{"formula": "W2CoNi", "sg": "Fm-3m", "case": "pressurized to 6 GPa", "xc": "PET-OMat-S (machine-learned potential)", "mean atomic volume [Å3/atom]": 13.1}
{"formula": "NbSiC2", "sg": "P3m1", "case": "-2.4% uniaxial strain along [0001]", "xc": "DFT (r2SCAN)", "N(E) within ~0.4 eV of EF [states/eV per atom]": 0.201, "energy relative to the unstrained structure [meV atom⁻¹]": 8.916, "uniaxial stress (+ tensile, − compressive) [GPa]": -9.287}
{"formula": "ordered AlAs0.5Sb0.5", "sg": "R3m", "case": "biaxial ε∥ = +1.5%, (0001) plane", "xc": "DFT (LDA)", "a [Å]": 4.225, "c lattice constant [Å]": 20.27, "theoretical density [g/cm3]": 3.985, "mean NN distance [Å]": 2.515, "minimum distance from Al to its nearest neighbors [Å]": 2.452, "distance from Al to its farthest first-shell neighbor [Å]": 2.648}
{"formula": "PbCd5S3Se3", "sg": "Cm", "case": "strained +2.25% in shear between [100] and [010]", "xc": "HSE06@PBE", "theoretical VBM–CBM gap [eV]": 1.51}
{"formula": "Ba2TiSnO6", "sg": "Fm-3m", "xc": "r2SCANh", "theoretical VBM–CBM gap [eV]": 4.28}
{"formula": "Ag", "sg": "Fm-3m", "case": "pressurized to 7.5 GPa", "xc": "DFT-PBE", "N(E) within ~0.2 eV of EF [states/eV per atom]": 0.261, "⟨vF⟩ [10⁵ m/s]": 14.26, "isotropically averaged Drude plasma energy [eV]": 9.257, "direction-averaged ρλ [10⁻¹⁶ Ω m²]": 8.315, "expt.": "Ag (Fm-3m) at ambient pressure: plasma energy = 9 eV"}
{"formula": "Ti2TaAl3", "sg": "Pmmm", "case": "biaxial ε∥ = +2%, (100) plane", "xc": "DFT-PBEsol", "distance from Ta to its farthest first-shell neighbor [Å]": 2.873, "perpendicular strain ε⊥ along the (100) normal [%]": -0.999}
{"formula": "Sc2GaN3", "sg": "I4/mmm", "case": "-3.6% uniaxial strain along [001]", "xc": "DFT-PBE", "remark": "without LO-TO splitting", "maximum zone-center phonon frequency (no LO-TO splitting) [cm⁻¹]": 700}
{"formula": "rutile TiO2", "sg": "P4_2/mnm", "xc": "hybrid DFT (HSE06)", "theoretical VBM–CBM gap [eV]": 3.14, "expt.": "band gap = 3.0 eV (rutile)"}
{"formula": "ordered Hf0.75Zr0.25N", "sg": "C2/m", "case": "biaxial ε∥ = -2%, (010) plane", "xc": "MACE-MPA-0 (machine-learned potential)", "energy relative to the unstrained structure [meV atom⁻¹]": 14.47, "half-trace of the in-plane stress tensor (compression negative) [GPa]": -10.21}
{"formula": "ordered MoS0.25Se0.25Te1.5", "sg": "Pm", "xc": "r2SCAN+D3(BJ)", "hole conductivity effective mass (directional harmonic mean) [m0]": 1.351}
{"formula": "ordered GaAs0.75P0.25", "sg": "P-43m", "xc": "hybrid DFT (HSE06)", "theoretical VBM–CBM gap [eV]": 1.43, "expt.": "GaAs0.75P0.25 (alloy, F-43m): band gap = 1.72 eV (film, photoluminescence)"}
{"formula": "Nb2Si4C5", "sg": "R-3m", "xc": "rVV10", "mean atomic volume [Å3/atom]": 11.6}
{"formula": "Sr2ZrMnO6", "sg": "P4/mmm", "xc": "DFT-PBEsol", "remark": "not the ground state; doubtful: it includes the strain energy of another functional's geometry", "E_f [eV atom⁻¹]": -2.95}
{"formula": "Sn2TiTaO6", "sg": "Pmm2", "case": "biaxial ε∥ = +2%, (001) plane", "xc": "DFT-PBEsol", "mean atomic volume [Å3/atom]": 13.1}
{"formula": "In4N3As", "sg": "Pmm2", "case": "at 5 GPa", "xc": "TPSS", "mean atomic volume [Å3/atom]": 17.8}
{"formula": "α-cristobalite SiO2", "sg": "P43212", "case": "+6.75% shear strain between [001] and [100]", "xc": "DFT (LDA)", "theoretical VBM–CBM gap [eV]": 5.40, "expt.": "unstrained SiO2 (phase not stated): band gap = 9.0 eV (indirect)"}
{"formula": "SrMgSi", "sg": "P4/nmm", "xc": "DFT-PBEsol", "B0 [GPa]": 45}
{"formula": "ordered Ga0.625Al0.375Se", "sg": "P3m1", "xc": "PBE+D3(BJ)", "a [Å]": 3.760, "c lattice constant [Å]": 32.06, "theoretical density [g/cm3]": 4.490, "mean NN distance [Å]": 2.468, "minimum distance from Ga to its nearest neighbors [Å]": 2.450, "distance from Ga to its farthest first-shell neighbor [Å]": 2.496}
{"formula": "HfZrCl6", "sg": "P312", "case": "at 3 GPa", "xc": "PBE+D3(BJ)", "mean atomic volume [Å3/atom]": 21.7}
{"formula": "Se", "sg": "R-3", "xc": "rev-vdW-DF2", "total-energy difference E − E_P21/c [meV atom⁻¹]": -21.10}
{"formula": "cubic perovskite AlBiO3", "xc": "r2SCAN+SOC", "remark": "doubtful", "hole conductivity effective mass (directional harmonic mean) [m0]": 1.214}
{"formula": "MoAs2", "sg": "C2/m", "case": "C2 before optimization", "xc": "PET-OMat-S (machine-learned potential)", "mean atomic volume [Å3/atom]": 17.2, "expt.": "MoAs2 (C2): volume = 16.77 Å³/atom (diffraction)"}
{"formula": "MgZn2Se3", "sg": "P3m1", "case": "pressurized to 2 GPa", "xc": "DFT-PBE", "remark": "doubtful", "theoretical VBM–CBM gap [eV]": 1.53}